With DFT-r2SCAN, we obtain for hafnium silicon selenide [P4/nmm, tetragonal] a calculated E_gap of 0.00 eV.
Calculations on Mo3PtS7Te [Pm, monoclinic] with rev-vdW-DF2 yield a calculated E_gap of 0.00 eV.
Calculations on HfWS2Te2 [P3m1, trigonal] with r2SCAN+rVV10 yield a calculated E_gap of 0.00 eV.
With DFT-HSE06, we obtain for La2Ir3NiP4 [P-4m2, tetragonal] ([110]–[001] shear strain: +3.6%) a calculated E_gap of 0.00 eV.
With DFT-HSE06, we obtain for ordered CdS0.2Se0.2Te0.6 [R3m, rhombohedral] a calculated E_gap of 1.00 eV.
With DFT-HSE06, we obtain for silver gallium disulfide [R3m, rhombohedral] (in the AgAlS2 lattice) a calculated E_gap of 1.62 eV. In the lab, unstrained AgGaS2 (I-42d) shows a band gap of 2.76 eV (298 K).
Calculations on ZnS [P3m1] (at 2 GPa) with DFT-HSE06 yield a calculated E_gap of 3.40 eV. Experimentally, ZnS (phase not stated) at ambient pressure has a band gap of 3.66 eV (300 K, direct).
With DFT (LDA), we obtain for ordered Ga0.25In0.75As0.5Sb0.5 [Pm, monoclinic] a calculated E_gap of 0.00 eV.
With DFT-r2SCAN, we obtain for IrNi7 [Fm-3m, cubic] a calculated E_gap of 0.00 eV.
With HSE12s+SOC, we obtain for HfNi6Ge6 [P6/mmm, hexagonal] (ε_biax = -0.75% in the (0001) plane) a calculated E_gap of 0.00 eV.
With r2SCAN+D3(BJ), we obtain for CH6BF4N3 [R3m, rhombohedral] (at a pressure of 6 GPa) a calculated E_gap of 6.10 eV. In the lab, CH6BF4N3 (R3m) at ambient pressure shows an optical gap of 6.42 eV (UV transmission cut-off edge).
Calculations on TiVRh [P2/c, monoclinic] (at a pressure of 20 GPa) with DFT-PBEsol yield a calculated E_gap of 0.00 eV.